CoFe (Pmm2), -3% biaxial strain in the (001) plane / DFT (PBEsol) / mean atomic volume: 10.5 A^3/atom; vs experimental value: unstrained CoFe (Pm-3m): volume 11.66 Å³/atom (diffraction)
cubic Ti3Sn (No. 221), uniaxial strain ∥ [001]: +1.5%, transverse dimensions constant / DFT (PBE) (remark: without LO-TO splitting) / highest phonon wavenumber at q = 0 (without LO–TO splitting): 236 1/cm
orthorhombic Ta2NS (No. 38) / PET-OMAD-S (machine-learned potential) / mean atomic volume: 13.8 A^3/atom
Li3PS2Se2 (Fmm2), -3% uniaxial strain along [001] / rSCAN / hole effective mass mh* harmonically averaged over directions: 1.224 m₀